Al6Se5S, 2D sheet by r2SCAN meta-GGA => mean NN distance 2.416 Å, out-of-plane distance between the outermost atoms 4.912 Å, unit cell dimension a 3.728 Å, b-axis length 19.35 Å, mean bond length between the Al site and its 4 nearest neighbours 2.466 Å
Ge2As2Te5 (P-3m1), pressure: 1 GPa by rev-vdW-DF2 => mean atomic volume 27 Å3/atom
pyrochlore In2Ge2O7, pressure: 6 GPa by DFT (PBEsol) => unit cell dimension a 9.680 Å, theoretical density 7.131 g cm⁻³, mean NN distance 1.937 Å, d_min(Ge–first shell) 1.877 Å, longest Ge–neighbour distance in the first coordination sphere 1.877 Å, volume strain εV -2.616 %
cubic perovskite YAlO3 by DFT (PBE) => calculated band gap 2.9 eV
Hf3Nb3CN5 (P2/m) by DFT (PBEsol) => mean bond length between the Nb site and its 6 nearest neighbours 2.243 Å
WVSi4 (I41/amd) by r2SCAN meta-GGA => theoretical density 7.365 g cm⁻³, mean NN distance 2.572 Å, unit cell dimension a 4.487 Å, cell length c 15.55 Å, mean bond length between the V site and its 10 nearest neighbours 2.584 Å
Ga2Al3As5 (R3m) by BLYP => directionally averaged hole effective mass (harmonic mean) 0.094 m_e
LaYPt4Pb4 (P4mm) by DFT (PBEsol) (remark: doubtful) => density of states at the Fermi level 0.558 states/eV per atom
Ba4Co2Cr2O9 (Fmm2) by r2SCAN meta-GGA => maximum local spin moment 2.800 Bohr magnetons
Sn2SO, sheet, -2% biaxial strain in its plane by PBE+D3(BJ) => calculated minimum vertical band gap 1.502 eV
TiSiC2 (R3m) by DFT (PBEsol) (remark: doubtful) => effective mass of electrons 0.78 m_e
wurtzite SiGe (P63mc) by PET-MAD-S 1.6 (machine-learned potential) => mean atomic volume 21 Å3/atom
YSc2Ga2N5 (R-3m) by PET-MAD-S 1.6 (machine-learned potential) => mean atomic volume 11 Å3/atom
SrSbP (P4/nmm), +1.6% (001) biaxial strain by PET-MAD-S 1.6 (machine-learned potential) => E_strain 5.647 meV atom⁻¹, direction-averaged in-plane stress σip (positive for tension) 1.897 GPa
A-type Y2O3 (P-3m1), +1% (10-10) biaxial strain by HSE06@PBE => calculated minimum vertical band gap 6.282 eV; vs experimental value: unstrained Y2O3 (cubic bixbyite, Ia-3): optical gap 5.71 eV (powder, diffuse reflectance)
Na3SbS4 (I-43m) by rev-vdW-DF2 => mean atomic volume 23 Å3/atom; vs experimental value: Na3SbS4 (P-421c): volume 23.39 Å³/atom (diffraction)
BaTi2V2O9 (Pmmn) by r2SCAN meta-GGA => net magnetic moment μ 0.1 Bohr magnetons per atom
AgCuGa (R3m) by PET-OMAD-S (machine-learned potential) => K0 109 GPa
GaAlAs2 (P3m1) by r2SCAN meta-GGA => E_form -0.5 eV/atom
CoPdMn (I4mm) by MACE-MPA-0 (machine-learned potential) (remark: not the ground state; doubtful: it relaxed to a cell whose proportions differ from the given one's by over 8%; without LO-TO splitting) => highest-frequency Γ mode without LO–TO splitting 205 cm^-1
SnPbGe2 (Pmm2) by MACE-MPA-0 (machine-learned potential) (remark: without LO-TO splitting) => highest-frequency Γ mode without LO–TO splitting 205 cm^-1
Hf3NbO8 (Pm-3m), +3% biaxial strain in the (001) plane, other dimensions held by r2SCAN meta-GGA => E_strain 37.97 meV atom⁻¹, direction-averaged in-plane stress σip (positive for tension) 18.67 GPa
In3Ga2AsN6 (P3m1) by GFN1-xTB (tight binding) => frequency of the lowest Γ-point optical mode (negative values denote imaginary frequencies) 37.28 cm^-1
Ga2AlAs3 (Imm2), +0.8% [010] uniaxial strain by HSE06@PBE => calculated band gap 1.6 eV